Formula; Symmetry; System; observed; Method; Average volume per atom [Å³/atom]
ScTaV₄; F-43m, no. 216; -; -; PET-OMat-S (machine-learned potential); 16
SnGeSi2O8; P1; +2.4% biaxial strain in the (001) plane; -; PW91; 15
MgZn3O4; Pmm2; -1.6% uniaxial strain along [100]; -; DFT-PBE; 12
Mg₂AsBr; R-3m, no. 166; biaxial ε_∥ = +0.5%, (10-10) plane; -; PET-OMAD-S (machine-learned potential); 23
W2Mo2S3Se5; P3m1; -; -; PET-OMAD-S+D3(BJ) (machine-learned potential); 18
CuCrS₂; R-3m, no. 166; -; CuCrS2 (R3m): volume = 16.35 Å³/atom (300 K, diffraction); DFT-PBEsol; 18
rock salt SrO; Fm-3m, no. 225; P = 2 GPa; SrO (Fm-3m) at ambient pressure: volume = 17.19 Å³/atom (298 K, diffraction); rigid-ion Morse (force field); 17
MoCr3O8; Pm; -; -; PET-OMat-S (machine-learned potential); 12
TiPt₂NiSi₄; Pm, no. 6; [010] axis strained uniaxially by -2%; -; DFT-PBE; 15
NaAsNCl; R3m, no. 160; -; -; DFT-PBEsol; 16
halite (NaCl); -; -; volume = 21.99 Å³/atom (293 K, diffraction); PBE+D3; 22
In₂GaAsSb₂; P3m1, no. 156; P = 1.5 GPa; -; RPBE; 32
cubic InP; F-43m, no. 216; -; volume = 25.27 Å³/atom (diffraction); PBE+D3(BJ); 26
RbNaSe; F-43m, no. 216; -; -; SCAN; 36
HfSnSi₂O₈; P2, no. 3; biaxial ε_∥ = +1%, (010) plane; -; DFT-PBE; 11
Zr₂SiN₄; I-42d, no. 122; -; -; PET-OMAD-S+D3(BJ) (machine-learned potential); 12
Nb₂CP; P6₃/mmc, no. 194; -; -; DFT-PBEsol; 13
WMoSe₂Te₂; P3m1, no. 156; [1-100] axis strained uniaxially by +1.6%; -; rev-vdW-DF2; 23
ScB₄Al₃N₈; Pm, no. 6; -; -; DFT-r2SCAN; 9
Li₂Cu₂SnS₄; I-42m, no. 121; -; -; PET-OMat-S (machine-learned potential); 20
WMoSe₄; P-3m1, no. 164; biaxial ε_∥ = +0.5%, (0001) plane; -; PBE+D3(BJ); 20
SnSiC₂; P3m1, no. 156; biaxial ε_∥ = -1.5%, (0001) plane; -; DFT-PBEsol; 13
Sn₂GeSi₅; Cm, no. 8; -; -; MACE-MPA-0 (machine-learned potential); 24
FeCoB₂; P2₁/m, no. 11; biaxial ε_∥ = +1.6%, (001) plane; -; PET-OMat-S (machine-learned potential); 8
NbWGeSi₃; Cm, no. 8; P = 2 GPa; -; DFT-PBEsol; 14
Ti5CN4; I4/m; +1.6% biaxial strain in the (001) plane; -; DFT-r2SCAN; 10
AlB₅N₅P; P3m1, no. 156; P = 6 GPa; -; PET-OMAD-S+D3(BJ) (machine-learned potential); 8
LaYTi₂O₆; P4/mmm, no. 123; -; -; DFT-r2SCAN; 12
HfCr₅CN₅; P3m1, no. 156; -; -; MACE-MPA-0 (machine-learned potential); 9
trigonal Te; P3121; -; volume = 34.00 Å³/atom (diffraction); DFT (LDA); 32
CdZnTe₂; Cm, no. 8; -; -; DFT-PBEsol; 31
LiBiO₃; R-3c, no. 167; -; -; DFT-PBE; 12